Within N12, Ir3LaNi2 (P6/mmm) is found to have an elastic tensor component C33 of 346.9 GPa, an elastic tensor component C44 of 98.05 GPa, an isotropic Poisson ratio (VRH) of 0.314, a longitudinal sound speed in the polycrystalline material of 4.750 km/s, a polycrystalline transverse sound velocity of 2.475 km/s and an elastic Debye temperature θ_D of 327.5 K.
NbNi2Al3 (P4/mmm) was studied in r²SCAN, where its elastic tensor component C33 equals 220.6 GPa, its elastic tensor component C44 equals 129.0 GPa, its isotropic Poisson ratio (VRH) equals 0.282, its longitudinal sound speed in the polycrystalline material equals 6.850 km/s, its polycrystalline transverse sound velocity equals 3.771 km/s and its elastic Debye temperature θ_D equals 528.3 K.
Within HSE06+D3, bismuth selenide bromide (P6_3mc) is found to have an elastic tensor component C33 of 12.86 GPa, an elastic tensor component C44 of 4.78 GPa and an isotropic Poisson ratio (VRH) of 0.249.
Within WC, AgCu2PS4 (I-42m) is found to have an elastic tensor component C33 of 94.46 GPa, an elastic tensor component C44 of 28.22 GPa, an isotropic Poisson ratio (VRH) of 0.370, a longitudinal sound speed in the polycrystalline material of 5.099 km/s, a polycrystalline transverse sound velocity of 2.319 km/s and an elastic Debye temperature θ_D of 295.6 K.
SeTe4Zn5 (I-4m2) was studied in PBEsol, where its elastic tensor component C33 equals 73.11 GPa, its elastic tensor component C44 equals 33.08 GPa, its isotropic Poisson ratio (VRH) equals 0.297, its longitudinal sound speed in the polycrystalline material equals 3.884 km/s, its polycrystalline transverse sound velocity equals 2.087 km/s and its elastic Debye temperature θ_D equals 232.0 K.
platinum monobismuthide (P6_3/mmc) (same cell size and shape as PtSb) was studied in r²SCAN, where its elastic tensor component C33 equals 270.3 GPa, its elastic tensor component C44 equals 57.11 GPa, its isotropic Poisson ratio (VRH) equals 0.409, its longitudinal sound speed in the polycrystalline material equals 3.830 km/s, its polycrystalline transverse sound velocity equals 1.504 km/s and its elastic Debye temperature θ_D equals 184.2 K. Experiment gives PtBi (P63/mmc) a Debye temperature of 158 K (from the low-temperature heat capacity, on a single crystal).
MgPd4Zn3 (P4/mmm) was studied in PBEsol, where its elastic tensor component C33 equals 183.0 GPa, its elastic tensor component C44 equals 92.67 GPa, its isotropic Poisson ratio (VRH) equals 0.309, its longitudinal sound speed in the polycrystalline material equals 4.980 km/s, its polycrystalline transverse sound velocity equals 2.619 km/s and its elastic Debye temperature θ_D equals 361.2 K.
Within LDA, HgS3Sn2 (I4/mmm) is found to have an elastic tensor component C33 of 111.4 GPa, an elastic tensor component C44 of 11.18 GPa, an isotropic Poisson ratio (VRH) of 0.353, a longitudinal sound speed in the polycrystalline material of 3.845 km/s, a polycrystalline transverse sound velocity of 1.832 km/s and an elastic Debye temperature θ_D of 219.2 K.